Calculated properties

formula  space group  method  remark  mean atomic volume [Å^3/atom]  experiment
InAlSbAs  Pmm2, #25  PBE+D3(BJ)  -  28.8  -
orthorhombic CaTiO$_{3}$  Pnma, #62  PBEsol  -  11.1  volume = 11.17 Å³/atom (diffraction)
W  Im-3m, #229  SCAN  -  15.5  volume = 15.85 Å³/atom (diffraction)
CoNiSi$_{4}$  R-3m, #166  PBEsol  -  12.6  -
Li3Ga2  R-3m  PET-OMAD-S (machine-learned potential)  -  14.7  volume = 15.30 Å³/atom (diffraction)
Al5In3P4As4  P1  r2SCAN  -  23.5  -
VNiSi  F-43m, #216  MACE-MPA-0 (machine-learned potential)  -  13.7  -
CdZnTe2  P3m1  PET-MAD-S 1.6 (machine-learned potential)  -  31.8  -
Mg2ZnCdCl8  P-1  LDA  -  21.3  -
TaNbV$_{2}$O$_{10}$  Pm, #6  MACE-MPA-0 (machine-learned potential)  doubtful: it relaxed to a cell whose proportions differ from the given one's by over 8%  17.4  -
HfScW$_{2}$VMo  Cm, #8  optB88-vdW  -  17.8  -
PtAuSn$_{8}$  C222, #21  PET-OMat-S (machine-learned potential)  -  25.7  -